Calculated properties

compound, space group, case, theory, remark, result, lab value
anatase (titania), -, "uniaxial [100] strain of -1.5%, laterally clamped", LAK, -, optical absorption threshold at 10 per micron 3.403 eV; reflectance at 589 nm 19.49 %; index of refraction at 589 nm 2.581; extinction coefficient at 589 nm 0.000; index of refraction at 193 nm 1.908; extinction coefficient at 193 nm 1.064, "unstrained TiO2 (anatase, I41/amd): refractive index 2.6 (at 589 nm, natural mineral)"
tetragonal barium scandium iron oxide Ba2ScFeO6, #123, collinear up-up-down state, rVV10, -, calculated energy gap 0.00 eV, -
tetragonal WIr8 intermetallic, #139, -, DFT-PBEsol, -, min. optical phonon freq. at Γ (imag. as negative) 110.2 1/cm, -
rhombohedral strontium yttrium selenide SrY4Se5, #166, -, DFT-PBEsol, -, volume per atom 24.1 Å^3/atom, -
tetragonal Ta2Ru5Co intermetallic, #123, -, DFT-r2SCAN, -, formation enthalpy -0.17 eV per atom, -
tetragonal VRh8 intermetallic, #139, at a pressure of 9 GPa, DFT-PBEsol, -, DOS near EF (about ±0.2 eV) 1.035 states/eV per atom, -
tetragonal Ta2MnIn intermetallic, #123, -, M06-SX, -, calculated energy gap 0.00 eV, -
triclinic hafnium titanium iron antimonide HfTiFe3Sb2, #1, -, DFT-r2SCAN, -, directionally averaged hole effective mass (harmonic mean) 0.595 m_0; energy difference ΔE with respect to the R3m ordered configuration 20.98 meV atom⁻¹, -
orthorhombic Co2Au3In2Bi intermetallic, #25, at a pressure of 8 GPa, DFT-PBEsol, -, volume per atom 17.1 Å^3/atom, -
Ag3BiSe4, Pmn21, -, PET-OMat-S (machine-learned potential), -, volume per atom 29.2 Å^3/atom, -
CuPt-ordered Ga2PAs, R3m, at 1.5 GPa, GFN1-xTB (tight binding), -, volume per atom 22.6 Å^3/atom, -
Fe2CoAl2Ga2, Fmmm, -4.5% biaxial strain in the (001) plane, PET-OMAD-S (machine-learned potential), -, volume per atom 11.9 Å^3/atom, -
orthorhombic iridium monosilicide, #59, -, MACE-MPA-0 (machine-learned potential), -, volume per atom 13.5 Å^3/atom, IrSi (Pnma): volume 13.99 Å³/atom (diffraction)
1T-HfSe2, P-3m1, +1.5% uniaxial strain along [1-100], HSE06+D3, doubtful, me* 0.46 m_0, -
trigonal Co7RhNi2 intermetallic, #156, -, DFT-PBEsol, -, volume per atom 10.8 Å^3/atom, -
tetragonal La2NP, #129, -, DFT-PBEsol, -, volume per atom 23.3 Å^3/atom, -